PET-OMAD-S (machine-learned potential) run on monoclinic NiP2 (#14) finished: arithmetic mean of the Voigt and Reuss shear moduli = 69.02 GPa, aggregate Young's modulus Y (VRH) = 175.8 GPa, energy relative to the pyrite phase = 143.8 meV/atom, Hill-averaged Poisson ratio = 0.273, polycrystalline longitudinal sound velocity = 6.718 km s⁻¹, transverse sound velocity v_t of the polycrystalline aggregate = 3.753 km s⁻¹
GGA-PBEsol run on NbAsS (Immm), -3% uniaxial strain along [001] finished: average DOS within approximately ±0.2 eV of the Fermi level = 0.725 states/eV per atom, E_strained − E_unstrained = 7.583 meV/atom, uniaxial stress σ (positive in tension) = -4.712 GPa
r2SCAN-L run on tetragonal Ta2Zr5 (#139) finished: enthalpy of formation = 0.1 eV per atom
rev-vdW-DF2 run on cubic CoFeRhSi (#216), -2% strain applied along the [001] axis finished: calculated E_g = 0.0 eV
r²SCAN run on NbGa (Cmcm) finished: resistivity ρ at 300 K = 22 uOhm cm
HSE run on tetragonal AsPd5Sc (#123) finished: average DOS within approximately ±0.2 eV of the Fermi level = 0.166 states/eV per atom
PET-OMAD-S (machine-learned potential) run on CdHf3N4 (Pm-3m) finished: polycrystalline longitudinal sound velocity = 5.961 km s⁻¹, transverse sound velocity v_t of the polycrystalline aggregate = 3.461 km s⁻¹, Debye temperature from elastic constants = 503.6 K
DD-r2SCANH run on tetragonal Ca2CsKSb2 (#99) finished: calculated lowest direct band-gap energy E_dir = 2.599 eV
PET-OMAD-S (machine-learned potential) run on rhombohedral GePb2Sn (#166) finished: average volume per atom = 35 Å^3/atom
GGA-PBEsol run on orthorhombic NbPSe (#71) (remark: without LO-TO splitting) finished: highest optical phonon frequency at Γ = 401 cm^-1
DFT-LDA run on rhombohedral MgPb2Sn2Te5 (#160) finished: calculated lowest direct band-gap energy E_dir = 0.376 eV
rigid-ion Morse (force field) run on ZrSnO4 (Cmmm) (remark: without LO-TO splitting) finished: highest optical phonon frequency at Γ = 895 cm^-1
r2SCAN+SOC run on cubic RuV2W (#225), external pressure of 3 GPa finished: average volume per atom = 14 Å^3/atom
rVV10 run on tetragonal Co2CrSe4 (#111), in the Co2CrS4 lattice finished: calculated E_g = 0.0 eV
PET-OMat-S (machine-learned potential) run on V2Co (I4/mcm) finished: elastic constant C44 = 71.27 GPa, Hill-averaged Poisson ratio = 0.353, polycrystalline longitudinal sound velocity = 6.436 km s⁻¹, transverse sound velocity v_t of the polycrystalline aggregate = 3.066 km s⁻¹, Debye temperature from elastic constants = 440.4 K
GGA-PBEsol run on orthorhombic OsSb2 (#58) finished: Debye temperature from elastic constants = 344.5 K
GGA-PBEsol run on cubic Mg2O4Si (#227), -3% strain applied along the [111] axis finished: average volume per atom = 9 Å^3/atom [experiment: unstrained Mg2O4Si (Fd-3m): volume = 9.36 Å³/atom (diffraction)]
HSE run on tetragonal MoNbTaW (#139) finished: bulk modulus B = 250 GPa
HSE run on hexagonal Mo2NSn (#194) finished: average DOS within approximately ±0.2 eV of the Fermi level = 0.560 states/eV per atom
GGA-PBEsol run on tetragonal BiOSbSr4 (#107) (remark: without LO-TO splitting) finished: highest optical phonon frequency at Γ = 279 cm^-1
GGA-PBEsol run on tetragonal AlMgPt2 (#139) finished: elastic constant C13 = 145.8 GPa, elastic constant C33 = 221.2 GPa, elastic constant C44 = 91.24 GPa, Hill-averaged Poisson ratio = 0.325, polycrystalline longitudinal sound velocity = 4.598 km s⁻¹, transverse sound velocity v_t of the polycrystalline aggregate = 2.339 km s⁻¹
evGW@r2SCAN run on triclinic GaInS3TeZn (#1) finished: calculated E_g = 2.8 eV
r²SCAN run on orthorhombic Au2Cs2S4Ti (#21) finished: enthalpy of formation = -1.1 eV per atom
GGA-PBEsol run on tetragonal AsHNa2 (#107) finished: elastic constant C13 = 8.67 GPa, elastic constant C33 = 38.26 GPa, elastic constant C44 = 6.62 GPa, polycrystalline longitudinal sound velocity = 3.824 km s⁻¹, Debye temperature from elastic constants = 254.5 K